Computed values

ordered In0.8Al0.2P0.6As0.4 (R3m, rhombohedral) | PET-OMat-S (machine-learned potential) | formation energy: -0.27 eV per atom
Al2SeS (P63mc) | PET-OMAD-S+D3(BJ) (machine-learned potential) | elastic constant C44: 12.77 GPa | Poisson's ratio (Hill average): 0.255
(11-20)-oriented HfMoN2 surface (P-6m2, hexagonal), 4.4 Å slab | DFT-PBEsol | density of states within about 0.2 eV of the Fermi level: 0.675 states/eV per atom
(10-10)-oriented VCrSe2 surface (P-3m1, trigonal), 6.3 Å slab | DFT-PBEsol (remark: not the ground state) | work function: 4.57 eV
Cd6S4TeSe (C222, orthorhombic) | DFT-PBE | density: 4.959 g/cm³ | mean distance to the nearest neighbour: 2.610 Å | lattice constant a: 6.092 Å | lattice constant b: 18.21 Å | lattice constant c: 6.092 Å | mean distance from Se to its 4 nearest neighbours: 2.676 Å
(001)-oriented cobalt metal surface (Fd-3m, cubic), 5.9 Å slab | MEAM (force field) | surface energy: 2.04 J/m² [lab value: Co (Fm-3m): mean surface energy = 1.95 J/m² (solid-vapour, near melting point)]
CaLa5 (C2/m), (010) surface, 5.6 Å film | DFT-PBE | surface energy: 0.79 J/m²
RbCuO (I4/mmm), Ag substituting for Cu, 1 in 12 | DFT-PBEsol | lattice constant a: 9.466 Å | lattice constant c: 5.788 Å | mean distance from the doped site to its 2 nearest neighbours: 2.047 Å | change in volume per atom: 0.896 %
YGa2Sc9N12 (C2/m, monoclinic) | DFT-PBE | density: 4.784 g/cm³ | mean distance to the nearest neighbour: 2.210 Å | lattice constant a: 9.039 Å | lattice constant b: 9.091 Å | lattice constant c: 7.134 Å | β of the conventional cell: 108.5 °
bismuth triselenide (Pnma, orthorhombic), neutral missing Se atom (site 2 of 3), 40-atom supercell | HSE06@PBE | calculated widest gap near the Fermi level: 0.511 eV | calculated gap between filled and empty levels: 0.327 eV [lab value: undoped Bi2Se3 (trigonal layered, R-3m): band gap = 0.2 eV (optical measurement)]
CdInAlO4 (Imma, orthorhombic), substitutional Ga impurity at the Cd site, 1 in every 4 substituted | DFT (r2SCAN) (remark: doubtful: it includes the strain energy of another functional's geometry) | substitution energy: 0.10 eV
ordered AlP0.25As0.5Sb0.25, (11-20)-cut slab, about 8 Å thick, orientation given in the ordered crystal's axes, with nitrogen in place of the outermost antimony | PBE+D4 | ionization potential: 5.26 eV